Computed values

formula, space group, case, measured, functional, remark, result
Hf2SiGeO8, "Imm2, No. 44", -, -, DFT (PBEsol), -, theoretical E_gap 2.43 eV
RuNiSi2, P21, "+2% uniaxial strain along [010], other dimensions held", -, DFT (r2SCAN), -, mean NN distance 2.368 Å; min. Ni–1NN distance 2.347 Å; longest Ni–neighbour distance in the first coordination sphere 2.895 Å
tetragonal WO3, "P4/ncc, No. 130", under biaxial strain of -1.5% in the (100) plane, -, PET-OMAD-S (machine-learned potential), -, "elastic strain energy 4.200 meV/atom; average in-plane normal stress (+ tensile, − compressive) -3.396 GPa"
SiGe5N8, Pm, +3% biaxial strain in the (001) plane, -, DFT (r2SCAN), -, lattice parameter a 8.201 Å; lattice constant b 3.145 Å; lattice constant c 7.896 Å; ρ_calc 4.795 g/cm^3; mean NN distance 1.821 Å; min. Si–1NN distance 1.736 Å
2H-CuAlO2, P63/mmc, -3.6% biaxial strain in the (0001) plane, unstrained CuAlO2 (P63/mmc): volume = 9.99 Å³/atom (diffraction), DFT (r2SCAN), -, atomic volume 9.3 A^3/atom
Sn4Se3Te, R-3m, on the lattice of Pb4Se3Te, -, TPSS, -, theoretical E_gap 0.00 eV
Cd2ZnTe3, "P3m1, No. 156", ordered P3m1 structure with 17% unlike-atom pairs, -, bond-order (force field), -, "E_rel (reference: P3m1 ordering, 33% unlike pairs) 1.408 meV/atom"
V2S5, "Cmmm, No. 65", optimized from a Cmmm geometry, -, DFT (PBE), -, atomic volume 22.1 A^3/atom
monoclinic NaOH, -, "+2.25% biaxial strain parallel to (010), zero out-of-plane strain", -, DFT (r2SCAN), -, theoretical E_gap 3.49 eV
TaAl, "P-6m2, No. 187", -, TaAl (phase not stated): formation enthalpy = -19.2 kcal/mol (298 K), DFT (PBEsol), -, heat of formation -0.18 eV atom⁻¹
W2TiVO8, "Immm, No. 71", under biaxial strain of -1.2% in the (001) plane, -, DFT (r2SCAN), not the ground state, magnetic moment 0.24 μB/atom
CdZnSSe, "Pmc21, No. 26", uniaxial [010] strain of -1.2%, -, MACE-MPA-0 (machine-learned potential), -, elastic strain energy 0.621 meV/atom; uniaxial stress (tension positive) -0.664 GPa
SrCaZr2O6, "I-42m, No. 121", uniaxial [001] strain of -1%, -, rigid-ion Morse (force field), -, atomic volume 13.6 A^3/atom
Ti2WAl5, "Pmm2, No. 25", -, -, PET-OMAD-S (machine-learned potential), -, lowest ω_opt(Γ) (< 0 if imaginary) 139.9 cm⁻¹
MgZn5O6, "P3m1, No. 156", uniaxial [1-100] strain of +3%, -, PET-MAD-S 1.6 (machine-learned potential), -, elastic strain energy 4.047 meV/atom; uniaxial stress (tension positive) 3.752 GPa
Bi3SbSe3Te3, Cm, +3% biaxial strain in the (001) plane, -, DFT (r2SCAN), -, longest Se–neighbour distance in the first coordination sphere 3.197 Å; relative change in the (001) interplanar spacing -1.933 %
InGaAl2N4, "P-42m, No. 111", "+4.5% biaxial strain parallel to (100), zero out-of-plane strain", -, DFT (PBEsol), -, theoretical E_gap 1.44 eV
RuCuAl, "F-43m, No. 216", -, -, DFT (PBE), -, atomic volume 15.2 A^3/atom
Nb2V2GeSi, P4mm, -, -, DFT (PBEsol), -, atomic volume 14.7 A^3/atom
WMoSe3Te, -, "two-dimensional (2D) nanosheet, -0.75% in-plane uniaxial strain perpendicular to the shortest lattice vector", -, Stillinger-Weber (force field), -, elastic strain energy 0.602 meV/atom; uniaxial stress (tension positive) -0.788 N/m
InNbC2, "P63mc, No. 186", under biaxial strain of +1.2% in the (11-20) plane, -, DFT (PBEsol), -, "elastic strain energy 2.911 meV/atom; average in-plane normal stress (+ tensile, − compressive) 2.669 GPa"
Ti2Ag, "I4/mmm, No. 139", uniaxial [110] strain of +1.5%, "unstrained Ti2Ag (MoSi2 type (C11b), I4/mmm): a = 2.96, c = 11.85 Å (converted to the accepted unit cell)", DFT (LDA), -, lattice parameter a 2.869 Å; lattice constant c 11.71 Å; ρ_calc 7.015 g/cm^3; mean NN distance 2.764 Å; min. Ti–1NN distance 2.726 Å; longest Ti–neighbour distance in the first coordination sphere 2.869 Å
Ag5PS4Cl2, Amm2, -, "band gap = 2.71 eV (powder, UV-vis-NIR diffuse reflectance)", HSEsol, -, theoretical E_gap 2.55 eV
Cu4InGa3O8, "P-3m1, No. 164", under biaxial strain of -3% in the (0001) plane, -, DFT (PBE), -, "elastic strain energy 17.14 meV/atom; average in-plane normal stress (+ tensile, − compressive) -7.660 GPa"